Computed values

formula; space group; system; functional; remark; result; measured
La₆Te₄SO; C2/m; -; r²SCAN; -; "N(E) within ~0.4 eV of EF 0.574 states/eV per atom; maximum zone-centre vibrational frequency of the computational cell 253.0 cm-1; ΔE_mix vs. P3̄m1 La₃Te₂S and P3̄m1 La₃Te₂O 12.86 meV per atom"; -
NbVCo₁₀; C2/m; -; r²SCAN; doubtful; ΔHf 0.00 eV/atom; -
Zr₅GeTa₂C₂; I4/mmm; -; GGA-PBEsol; -; volume 17.5 Å^3/atom; -
MoNi₃; Pm3̄n; -; GGA-PBEsol; -; volume 11.6 Å^3/atom; MoNi3 (Pmmn): volume = 11.90 Å³/atom (diffraction)
Rb₃KN₄F₂; Cm; -; r²SCAN; -; "ρ_calc 3.127 g/cc; nearest-neighbor distance averaged over all atoms 2.122 Å; cell length a 14.58 Å; unit cell dimension b 3.938 Å; lattice constant c 7.234 Å; lattice angle β of the conventional cell 95.09 °"; -
In₃AsSb₂; P4̄m2; -; r²SCAN; -; "ρ_calc 5.568 g/cc; nearest-neighbor distance averaged over all atoms 2.757 Å; cell length a 4.536 Å; lattice constant c 19.21 Å; average of the 4 shortest interatomic distances from the In site 2.778 Å"; -
cubic AlN; F4̄3m; -3% uniaxial strain along [110]; r²SCAN; without LO-TO splitting; top zone-centre optical mode 690 cm-1; AlN (F-43m): highest zone-centre phonon = 646 cm⁻¹ (film, infrared spectroscopic ellipsometry)
ZrAlN₂; I4₁/amd; -; GGA-PBEsol; without LO-TO splitting; top zone-centre optical mode 635 cm-1; -